Calculated properties

PET-OMAD-S (machine-learned potential) predicts that the Ta-Ag-Al compound Ta2AgAl5 (#123) has an incompressibility of 134 GPa.
PET-OMat-S (machine-learned potential) predicts that the W-Mo-Ir-Ag compound WMoIrAg (#25) has an incompressibility of 243 GPa.
DFT (LDA) gives magnesium silver antimonide (MgAgSb) (#216) an incompressibility of 73 GPa.
EAM (force field) gives the Mo-Ag compound Mo3Ag (#221) an incompressibility of 154 GPa.
PET-MAD-S 1.6 (machine-learned potential) predicts that WIr2Ti (P4/mmm) has an incompressibility of 234 GPa.
DFT-PBEsol predicts that lead sulfide (PbS) (#225) (at the lattice parameters of PbSe) has an incompressibility of 38 GPa. Experimentally, unstrained PbS (cubic, Fm-3m) has a bulk modulus of 62 GPa (293 K, polycrystal average from single-crystal data).
DFT-PBEsol predicts that CoAl3 (P4/mmm) has an incompressibility of 113 GPa.
PET-OMAD-S (machine-learned potential) predicts that L10 AuCu has an incompressibility of 155 GPa. Measurements on AuCu (alloy, Fm-3m) find a bulk modulus of 163 GPa ((C11+2C12)/3 from measured elastic constants).
PET-MAD-S 1.6 (machine-learned potential) gives tantalum tungsten molybdenum carbide (TaWMoC2) (#160) an incompressibility of 268 GPa.
DFT-PBEsol gives body-centered cubic Nb (under 3 GPa) an incompressibility of 192 GPa. Measurements on Nb (bcc, Im-3m) at ambient pressure find a bulk modulus of 170 GPa.
PET-OMAD-S (machine-learned potential) predicts that defect chalcopyrite ZnGa2Se4 has an incompressibility of 41 GPa. Measurements on ZnGa2Se4 (defect stannite, I-42m) find a bulk modulus of 47 GPa (powder, 300 K, high-pressure X-ray diffraction).
DFT-PBE predicts that YLuP2O8 (#119) has an incompressibility of 137 GPa.
SevenNet-l3i5 (machine-learned potential) predicts that potassium calcium fluoride (K2CaF4) (#139) has an incompressibility of 36 GPa.
PET-MAD-S 1.6 (machine-learned potential) gives sodium vanadium selenide (Na3VSe4) (#217) an incompressibility of 26 GPa.
PW91 predicts that InAlO3 (R3m) has an incompressibility of 177 GPa.
DFT-PBEsol predicts that CaSeO4 (I41/a) has an incompressibility of 85 GPa.